First-principles data

compound; space group; case; theory; remark; result; lab value
TiO2 (titanium dioxide); P3_121, trigonal; (10-11)-oriented surface, film thickness 3.9 Å; LDA+U; -; ionization potential 8.15 eV; TiO2 (phase not stated): ionisation energy 7.3 eV
ordered AlP0.5As0.5; Pmn2_1, orthorhombic; -; GGA-PBEsol; -; formation energy -0.50 eV/atom; -
Hf2IrPtSi2; Pmc21; Au substituting for Pt, 1 in 4; LDA; -; density of states within about 0.4 eV of the Fermi level 0.428 states/eV per atom; -
ZrTiSi2; Pmn21; (100) surface, 5.6 Å film; GGA-PBE; -; density of states within about 0.2 eV of the Fermi level 0.542 states/eV per atom; -
TaNbO5; Immm; neutral O vacancy (site 1 of 5), 42-atom cell; r²SCAN; doubtful: the moment doesn't fit the electron count, so bands are partly filled on this k-mesh; "net spin moment of the cell 1.359 μB; largest spin moment on one atom 0.119 μB"; -
4H-SiC; P63mc; (10-10) surface, 8.0 Å film, hydrogen-capped; LDA; -; calculated smallest direct gap 2.707 eV; bulk SiC (cubic, F-43m): smallest direct gap 6.0 eV (300 K)
InC; Fm-3m, cubic; -; rev-vdW-DF2; -; density of states within about 0.4 eV of the Fermi level 0.514 states/eV per atom; -
hexagonal close-packed magnesium; -; -; LDA; -; volume 22.3 Å³/atom; volume 23.24 Å³/atom (diffraction)
CsCd4As3; R-3m, rhombohedral; (11-20)-oriented surface, film thickness 11.2 Å; PET-OMAD-S (machine-learned potential); -; surface energy 0.38 J/m2; -
Co2Ni2HfZrSi4; C222, orthorhombic; -; SCAN; -; "density of states within about 0.4 eV of the Fermi level 0.401 states/eV per atom; spin polarisation near the Fermi level 6.24 %; largest spin moment on one atom 0.952 μB"; -
AuCuSn2; P-6m2; Pb substituting for Sn (next to 6 Au), 1 in 16; PBE+D3(BJ); doubtful; density of states within about 0.4 eV of the Fermi level 0.313 states/eV per atom; -
BaSrTiMnO6; Pmmm; -; rSCAN; -; magnetic moment 0.30 μB/atom; -